{"compound": "TaBO4", "space_group": "I41/amd", "method": "DFT (r2SCAN)", "volume [A^3/atom]": 8.8, "experimental value": "volume 8.82 Å³/atom (diffraction)"}
{"compound": "LaAuGa2", "space_group": "Cmcm, no. 63", "method": "r2SCAN+rVV10", "volume [A^3/atom]": 21.8}
{"compound": "ZnWO4", "space_group": "Cmcm", "method": "DFT-PBE", "volume [A^3/atom]": 14.0, "experimental value": "ZnWO4 (P2/c): volume 11.03 Å³/atom (diffraction)"}
{"compound": "rutile PtO2", "space_group": "P42/mnm", "system": "no spin", "method": "DFT (r2SCAN)", "volume [A^3/atom]": 10.9}
{"compound": "HfCrSi", "space_group": "Pnma, no. 62", "method": "DFT-PBE", "volume [A^3/atom]": 15.2}
{"compound": "CdHfN2", "space_group": "P3m1, no. 156", "method": "r2SCAN+rVV10", "volume [A^3/atom]": 13.5}
{"compound": "CaZnOS", "space_group": "P63mc", "method": "r2SCANh", "volume [A^3/atom]": 17.2}
{"compound": "germanium ditelluride (GeTe2)", "space_group": "Ibam, no. 72", "method": "r2SCAN+rVV10", "volume [A^3/atom]": 34.6}
{"compound": "lithium zinc nitride (LiZnN)", "space_group": "P63/mmc, no. 194", "method": "DFT (r2SCAN)", "volume [A^3/atom]": 10.9, "experimental value": "LiZnN (F-43m): volume 9.67 Å³/atom (diffraction)"}
{"compound": "BaMgPb", "space_group": "P4/nmm", "method": "DFT-PBE", "volume [A^3/atom]": 34.8}
{"compound": "YMnPd2Sb2", "space_group": "P-4m2, no. 115", "method": "DFT-PBE", "volume [A^3/atom]": 22.3}
{"compound": "Ti5Ge3C", "space_group": "P63/mcm, no. 193", "method": "DFT (r2SCAN)", "volume [A^3/atom]": 14.4}
{"compound": "FeWCl6", "space_group": "Cc, no. 9", "method": "r2SCAN+rVV10", "volume [A^3/atom]": 22.4}
{"compound": "Fe9Co4Si3", "space_group": "Fm-3m, no. 225", "method": "DFT (r2SCAN)", "volume [A^3/atom]": 11.1}
{"compound": "CaFeO2(OH)", "space_group": "P-3m1", "method": "r2SCAN+rVV10", "volume [A^3/atom]": 11.4}
{"compound": "RbZnAs", "space_group": "P63/mmc, no. 194", "method": "HSEsol", "volume [A^3/atom]": 27.7}
{"compound": "V2SI2", "space_group": "Fddd, no. 70", "method": "DFT (r2SCAN)", "volume [A^3/atom]": 27.1}
{"compound": "Na2BF3(BF4)2", "space_group": "P1, no. 1", "method": "DFT (r2SCAN)", "volume [A^3/atom]": 12.9}
{"compound": "AgAl2Cl7", "space_group": "C2, no. 5", "method": "r2SCAN+rVV10", "volume [A^3/atom]": 28.1}
{"compound": "CsBeAuS2", "space_group": "Fmmm, no. 69", "method": "HSEsol", "volume [A^3/atom]": 24.6}
{"compound": "Ni2SeS", "space_group": "P-6m2", "method": "DFT (r2SCAN)", "volume [A^3/atom]": 15.1}
{"compound": "weissbergite (TlSbS2)", "space_group": "P-1", "method": "r2SCAN+rVV10", "volume [A^3/atom]": 26.7, "experimental value": "volume 26.66 Å³/atom (diffraction)"}
{"compound": "PNH3Br3", "space_group": "Cm, no. 8", "method": "r2SCAN+D3", "volume [A^3/atom]": 19.7}
{"compound": "Cs2HfCl6", "space_group": "Fm-3m", "method": "DFT-PBE", "volume [A^3/atom]": 34.5}